{"compound": "trigonal InGaAlAs3 (11-20)", "space_group": "No. 156", "system": "8.2 Å thick layer", "method": "r²SCAN", "calculated smallest direct gap [eV]": 1.654}
{"compound": "orthorhombic VMnB2 (010)", "space_group": "No. 38", "system": "4.5 Å thick layer", "method": "PBEsol", "remark": "doubtful", "surface energy σ [J m-2]": 4.2}
{"compound": "orthorhombic K3Cl2Br (001)", "space_group": "No. 71", "system": "20.7 Å thick layer", "method": "PBE+D3", "ionization potential [eV]": 5.6}
{"compound": "monoclinic LaY5Ta2O14", "space_group": "No. 12", "method": "MACE-MPA-0 (machine-learned potential)", "Debye temperature derived from elastic moduli [K]": 409.2}
{"compound": "rhombohedral ZnCdSn2O6", "space_group": "No. 146", "method": "MACE-MPA-0 (machine-learned potential)", "polycrystalline shear wave velocity [km/s]": 2.303, "Debye temperature derived from elastic moduli [K]": 331.9}
{"compound": "monoclinic GaAl5As5P", "space_group": "No. 6", "method": "GFN1-xTB (tight binding)", "mean atomic volume [Å3/atom]": 22}
{"compound": "trigonal MgAg", "space_group": "No. 156", "system": "neutral magnesium-site vacancy (site 1 of 6), 48-atom cell, Mg-rich growth conditions", "method": "PET-OMAD-S (machine-learned potential)", "E_f [eV]": 1.0}
{"compound": "Hf4Co7Ge6", "space_group": "Im-3m", "system": "neutral Hf vacancy, 34-atom cell", "method": "PBEsol", "electronic DOS in a window of about ±0.4 eV centered on the Fermi energy [states/eV per atom]": 0.493}
{"compound": "cubic SrPd3O4", "space_group": "No. 223", "system": "fluorine atom occupying an oxygen lattice site, 1 out of 16", "method": "PBEsol", "electronic DOS in a window of about ±0.4 eV centered on the Fermi energy [states/eV per atom]": 0.250}
{"compound": "trigonal GaAlAs2 (11-20)", "space_group": "No. 156", "system": "6.0 Å thick layer", "method": "PBE+D3", "EA [eV]": 4.4}
{"compound": "SnGeSi10", "space_group": "P1", "system": "neutral H interstitial, 24-atom cell", "method": "PBE", "largest displacement of a host atom [Å]": 0.542}
{"compound": "HgZnSeTe", "space_group": "R3m", "system": "(11-20) surface, 8.5 Å film", "method": "PBE", "ionization potential [eV]": 5.1}
{"compound": "tetragonal AuSn2 (001)", "space_group": "No. 139", "system": "12.9 Å thick layer", "method": "PBEsol", "E_vac − E_F [eV]": 4.3}
{"compound": "Ge2SSe", "space_group": "Pmc21", "system": "sheet, 1 layer", "method": "vdW-DF-cx", "EA [eV]": 3.3}
{"compound": "WMoN2", "space_group": "Pmc21", "system": "neutral N vacancy (next to 4 Mo and 2 W), 32-atom cell", "method": "r²SCAN", "electronic DOS in a window of about ±0.4 eV centered on the Fermi energy [states/eV per atom]": 0.376}
{"compound": "orthorhombic CdHgS2 (100)", "space_group": "No. 29", "system": "7.2 Å thick layer", "method": "r2SCAN+D3(BJ)", "ionization potential [eV]": 6.0}
{"compound": "MgCr2O4", "space_group": "Fd-3m", "system": "Mn substituting for Cr, 25% Mn", "method": "PBEsol", "remark": "not the ground state", "calculated energy gap between occupied and unoccupied states [eV]": 0.000}
{"compound": "indium arsenide (InAs)", "system": "(110) slab, ~13 Å thick, outermost As replaced by Sb", "method": "RPBE", "ionization potential [eV]": 4.4}
{"compound": "ilmenite-type MnNiO3 (0001)", "system": "9.1 Å thick layer", "method": "PBEsol", "remark": "not the ground state; doubtful", "maximum atom-resolved spin moment [μB]": 2.832}
{"compound": "α-Al2O3", "space_group": "R-3c", "system": "(0001) surface, 4.3 Å film", "method": "MACE-MPA-0 (machine-learned potential)", "surface energy σ [J m-2]": 1.7, "lab value": "Al2O3 (R-3c): mean surface energy = 1 J/m² (from equilibrium with liquid nickel, sessile drop)"}
{"compound": "triclinic Na2CuAgCo4O8", "space_group": "No. 2", "method": "r²SCAN", "mean atomic volume [Å3/atom]": 10}
{"compound": "orthorhombic RbKCu2O4", "space_group": "No. 38", "method": "PBEsol", "remark": "doubtful", "⟨ε_∞⟩": 3.950, "orientationally averaged refractive index in the long-wavelength limit": 1.988}
{"compound": "orthorhombic YSc2AlN4", "space_group": "No. 47", "method": "MACE-MPA-0 (machine-learned potential)", "mean atomic volume [Å3/atom]": 12}
{"compound": "Sr2HfSnO6", "space_group": "I4/m", "system": "(100) surface, 5.7 Å film", "method": "PBEsol", "EA [eV]": 2.5}
{"compound": "perovskite MgGeO3", "space_group": "Pnma", "system": "(100) surface, 5.1 Å film", "method": "PBEsol+D3(BJ)", "calculated bandgap energy [eV]": 2.1, "lab value": "bulk MgGeO3 (Pbca): optical gap = 5.68 eV (polycrystal, 295 K, diffuse reflectance)"}
{"compound": "NiAg", "space_group": "P-6m2", "system": "(11-20) surface, 8.1 Å film", "method": "PBEsol", "remark": "doubtful", "electronic DOS in a window of about ±0.2 eV centered on the Fermi energy [states/eV per atom]": 1.165}
{"compound": "cubic Na2PtH6", "space_group": "No. 225", "method": "PET-OMAD-S+D3(BJ) (machine-learned potential)", "formation energy [eV per atom]": -0.4}
{"compound": "In2GaP2As", "space_group": "P3m1", "system": "(11-20) surface, 8.2 Å film", "method": "PBEsol", "ionization potential [eV]": 5.1}
{"compound": "tetragonal SnSi2", "space_group": "No. 119", "method": "PBE", "calculated maximum gap around the Fermi energy [eV]": 0.289, "calculated energy gap between occupied and unoccupied states [eV]": 0.289}
{"compound": "trigonal Co2NiSi6 (11-20)", "space_group": "No. 164", "system": "7.6 Å thick layer", "method": "PBE", "mean NN distance [Å]": 2.319, "slab thickness between the outermost nuclei [Å]": 5.865, "shortest interatomic distance [Å]": 2.282}
{"compound": "trigonal HfNb2 (11-20)", "space_group": "No. 164", "system": "9.4 Å thick layer", "method": "PBE", "calculated bandgap energy [eV]": 0.0}
{"compound": "tetragonal PdPt5GeSi5", "space_group": "No. 99", "system": "neutral platinum-site vacancy (site 5 of 5), 48 atoms/cell", "method": "PBE", "electronic DOS in a window of about ±0.4 eV centered on the Fermi energy [states/eV per atom]": 0.207}